orthorhombic S₂Ta₃ (Aem2, no. 39) by r2SCAN+rVV10 -> heat of formation -0.89 eV per atom
tetragonal Ga₂SnTe₄ (I422, no. 97) by DFT-HSE06 -> theoretical minimum direct band gap 1.36 eV, theoretical E_g (with SOC) 0.86 eV
hexagonal C₂MoSc (P6₃/mmc, no. 194) by DFT-r2SCAN -> atomic volume 11.1 Å^3/atom
tetragonal AgInS₂ (P4₁2₁2, no. 92) by DFT-r2SCAN -> heat of formation -0.53 eV per atom
Ba2MgTaO6 (Fm-3m), (311) surface by r2SCAN+rVV10 -> γ_surf 1.18 J m-2
tetragonal In₂Se₄Te (I4/m, no. 87) by DD-r2SCANH with spin-orbit coupling -> energy by which the lowest direct gap exceeds the band gap with the DD-r2SCANH functional 0.15 eV
chalcopyrite As₂GeZn, temperature: 300 by DFT-HSE06 -> phonon thermal conductivity in the direction of highest conductivity at 300 K from HSE06 Boltzmann transport calculations 20.01 W m⁻¹ K⁻¹, isotopically pure mean κ_L at 300 K (HSE06, BTE) 19.90 W m⁻¹ K⁻¹, four-phonon scattering fraction for heat-carrying phonons at 300 K (BTE, HSE06) 8.3 %, phonon MFP at 50% of cumulative κ_L at 300 K from the HSE06 Boltzmann transport equation 232.1 nm, BTE-calculated a-axis lattice thermal conductivity κ_L at T = 300 K at the HSE06 level 19.02 W m⁻¹ K⁻¹, lattice thermal conductivity along the b axis at 300 K from the Boltzmann transport equation with HSE06 19.02 W m⁻¹ K⁻¹ [experimental value: thermal conductivity = 11 W/(m K) (300 K)]
double perovskite Ba₂MgO₆U by DFT-r2SCAN -> magnetic moment per atom 0.00 Bohr magnetons per atom
trigonal STe₃ (P3₁21, no. 152), temperature: 300, carriers: electrons, doping: 19 by r2SCAN's bands with HSE06's correction to the gap (with spin-orbit coupling) -> theoretical E_g (with SOC) 1.04 eV
orthorhombic CdCl₃K (Pnma, no. 62) by HSE06 with spin-orbit coupling -> spin splitting at the bottom of the conduction band with the HSE06 hybrid functional 0.000 meV, E_g (HSE06+SOC) 4.02 eV, valence-band-edge spin splitting calculated with HSE06 0.000 meV, VBM k-linear spin-splitting strength (HSE06+SOC) 0.00 eV Å, HSE06 linear spin-splitting constant α_CBM 0.00 eV Å, direct–fundamental bandgap difference ΔE_g in HSE06 with SOC 0.00 eV
rhombohedral Al₂CN₂W (R3m, no. 160) by r2SCAN, for the best-conducting or the mean polarisation (remark: above a zero of ε1 at 0.35 eV that is too damped to count) -> energy of the lowest-lying plasmon mode for the most conducting or the mean polarization 2.35 eV
orthorhombic NNbO (Pbca, no. 61), (111) face by r2SCAN+rVV10 -> γ_surf 1.65 J m-2
rhombohedral Ba₃O₆PbRu (R3̄c, no. 167) by DFT-r2SCAN -> heat of formation -2.19 eV per atom
hexagonal Ba₆Lu₂O₁₇Ti₄ (P6₃/mmc, no. 194) by r2SCAN+U -> magnetic moment per atom 0.00 Bohr magnetons per atom
orthorhombic Al₃GeTi₂ (Amm2, no. 38) by DFT-r2SCAN -> heat of formation -0.44 eV per atom
Ni2Be3Si (R3m) by phonons alone in r2SCAN, at 300 K -> r2SCAN electron mean free path at 300 K 8.5 nm
orthorhombic Al₂As₂SZn (Cmc2₁, no. 36) by DFT-HSE06 -> magnetic moment per atom 0.00 Bohr magnetons per atom
Bi2Ti2O7 (P41212) by DFT-r2SCAN -> crystal density 7.34 g/cm3, decomposition energy (negative if stable) 33 meV per atom, cohesive energy 5.47 eV per atom
Cs3RbPb2Si2 (P1) by DFT-HSE06 -> atomic volume 44.8 Å^3/atom
zircon-type LuPO4 (I41/amd) by DFT-r2SCAN -> crystal density 6.49 g/cm3, decomposition energy (negative if stable) -180 meV per atom, cohesive energy 6.41 eV per atom [experimental value: density = 6.53 g/cm³]
Cs2AuPO4 (C2/m) by r2SCAN, of the electrons alone, at long wavelengths -> n_max − n_min 0.323, refr. index 1.741
NdLuSc2O6 (Pmc21) by DD-RSH-CAM (remark: 4f levels left out) -> theoretical bandgap energy 7.65 eV
monoclinic Cl₂GaHg₂S (C2/m, no. 12) by HSEsol -> electronic contribution to the dielectric constant 4.47, lowest optical phonon frequency at Γ 18 cm^-1, max. Gamma-point phonon frequency (incl. LO/TO splitting) 386 cm^-1
cubic N₇Zr₈ (Fm3̄m, no. 225), spin-orbit: if heavy by phonons alone in r2SCAN, at 300 K -> phonon contribution to the electrical resistivity at 300 K 58.37 μΩ-cm, electron λ_mfp (300 K, r2SCAN, any SOC correction applied) 3.1 nm
cubic PbPtTi₆ (Pm3̄, no. 200) by isotropic Eliashberg theory in PBEsol -> superconducting transition temperature from isotropic Eliashberg theory 5.7 K
Hf2TiPt3Zn3 (Cmcm), (130) surface by DFT-PBEsol -> γ_surf 1.75 J m-2
K2TaSbO6 (Fm-3m) by DD-RSH-CAM with spin-orbit coupling -> theoretical E_g^dir − E_g (DD-RSH-CAM) 0.04 eV
W2B (I4/m), no spin by DFT-r2SCAN -> heat of formation -0.27 eV per atom [experimental value: W2B (tetragonal, I4/mcm): formation enthalpy = -66.9 kJ/mol (298 K)]
Ga8Sn3Te17 (P4) by r2SCAN+rVV10 -> heat of formation -0.31 eV per atom
rhombohedral As₃Cd₃Hg₃Se₁₂SnTl (R3, no. 146), (011̄2) face by r2SCAN+rVV10 (remark: may be polar) -> γ_surf 0.50 J m-2
orthorhombic ordered AuCd₀.₇₅Zn₀.₂₅ (Cmmm, no. 65) by r2SCAN, from the Fermi surface -> average Drude plasma frequency 7.93 eV
ReIrSi2 (P21) by DFT-r2SCAN -> K_0 205 GPa